Computed values

DFT-PBE gives VRuSi (#216) a bulk modulus B of 182 GPa.

SCAN gives WCo (#187) a magnetic moment of 0.46 μB per atom.

MACE-MPA-0+D3(BJ) (machine-learned potential) predicts that Ba2TiPbO6 (#123) (remark: without LO-TO splitting) has a top zone-centre optical mode of 669 1/cm.

MACE-MPA-0 (machine-learned potential) gives MnZn3 (#221) (remark: not the ground state) a Voigt–Reuss–Hill shear modulus of 45.53 GPa, a Young's modulus (Voigt–Reuss–Hill average) of 116.8 GPa, an elastic modulus C11 of 123.7 GPa, an elastic modulus C12 of 72.60 GPa, an elastic modulus C44 of 66.98 GPa and a Poisson's ratio (Voigt–Reuss–Hill average) of 0.283.

DFT-PBE gives MnCoPd3Cu3 (#25) an atomic volume of 13.6 Å^3/atom.

DFT-PBEsol predicts that CGe2Si7 (#160) has a mass density of 3.171 g/cm^3, an average nearest-neighbor distance ⟨dNN⟩ of 2.230 angstrom, a unit cell dimension a of 3.732 angstrom, a unit-cell parameter c of 46.08 angstrom and an avg. NN distance at the C site (4 neighbors) of 2.143 angstrom.

rev-vdW-DF2 gives Ge2BiSbTe5 (#160) a unit cell dimension a of 4.260 angstrom, a unit-cell parameter c of 53.74 angstrom, a mass density of 6.570 g/cm^3 and an average nearest-neighbor distance ⟨dNN⟩ of 2.965 angstrom.

DFT-PBE predicts that Hg3Zn5S8 (Pm) (+2% uniaxial strain along [010]) has a me* of 0.13 m_e.

DFT-PBEsol gives ordered AuInSe0.5S1.5 (#5) (remark: doubtful) a mean clamped-ion dielectric constant of 9.446 and a directionally averaged long-wavelength refractive index of 3.073.

DFT (r2SCAN) predicts that ordered Mg0.75Zn0.25O (#221) (remark: doubtful: it includes the strain energy of another functional's geometry) has a ΔE relative to R-3m of -2.72 meV atom⁻¹.

DFT (r2SCAN) gives ordered W0.5Mo0.5N (#26) (biaxially strained by +3% in the (100) plane) a unit cell dimension a of 2.807 angstrom, a b of 5.164 angstrom, a unit-cell parameter c of 5.828 angstrom, a mass density of 12.10 g/cm^3, an average nearest-neighbor distance ⟨dNN⟩ of 2.190 angstrom and a minimum first-shell distance around Mo of 2.220 angstrom.

SevenNet-0 (machine-learned potential) gives A-gadolinium oxide (remark: without LO-TO splitting) a top zone-centre optical mode of 453 1/cm. Experiment gives Gd2O3 (Ia-3) a highest zone-centre phonon of 569 cm⁻¹ (powder, Raman).

DFT-PBE predicts that MoIrO6 (P4/mmm) (at 10 GPa) has a volumetric strain of -4.300 %.

MACE-MPA-0 (machine-learned potential) gives Ba2HfRuO6 (Fm-3m) (+1.5% uniaxial strain along [001], other dimensions held) an energy relative to the unstrained structure of 2.709 meV atom⁻¹ and an axial stress under uniaxial loading (tensile positive) of 3.999 GPa.

DFT-PBE predicts that Ga2AlSbAs2 (#44) has a heat of formation of -0.29 eV atom⁻¹.

DFT-PBEsol gives 27R-SiC (R3m) (+3% uniaxial strain along [0001]) an energy relative to the unstrained structure of 14.88 meV atom⁻¹ and an axial stress under uniaxial loading (tensile positive) of 15.12 GPa.